According to r²SCAN, Al1 In2 Sb3 [P3m1] has a Debye temperature (elastic) of 228.0 K. According to DFT-LDA, germanium selenide (GeSe) [P63mc] (remark: doubtful: it includes the strain energy of another functional's geometry) has a total energy with respect to the NaCl-type structure of 198.1 meV atom⁻¹. According to GGA-PBEsol, BaSr2Nb3O9 [P4/mmm] has a volume per atom of 13 Å3/atom. According to SevenNet-0 (machine-learned potential), Cl12 Cs4 Ga1 V1 [R-3m] has a G_H of 2.72 GPa, a Hill Young's modulus E_H of 7.36 GPa, an elastic modulus C11 of 13.53 GPa, an elastic modulus C12 of 7.10 GPa, an elastic modulus C13 of 6.04 GPa and an elastic modulus C33 of 11.05 GPa. According to revPBE, CuAu-I ordered In0.5Ga0.5As [P-4m2] (+1.5% (001) biaxial strain, out-of-plane dimension fixed) has an elastic strain energy of 3.934 meV atom⁻¹ and an average in-plane stress (σ_xx + σ_yy)/2 (tensile > 0) of 1.618 GPa. According to PET-MAD-S 1.6 (machine-learned potential), potassium hexachlorotantalate(IV) (K2TaCl6) [Fm-3m] has a volume per atom of 27 Å3/atom. In the lab, K2TaCl6 (Fm-3m) shows a volume of 27.72 Å³/atom (293 K, diffraction). According to GGA-PBEsol, C1 Mo1 Si1 [I4mm] (+1.6% (001) biaxial strain, out-of-plane dimension fixed) has a mean nearest-neighbour distance of 2.240 Å, a d_min(C–first shell) of 2.183 Å and a longest C bond length in the first coordination shell of 2.183 Å. According to GFN1-xTB (tight binding), Al1 Ga3 In4 N8 [Pm] has a lowest zone-center optical phonon frequency (negative if imaginary) of 51.69 cm^-1.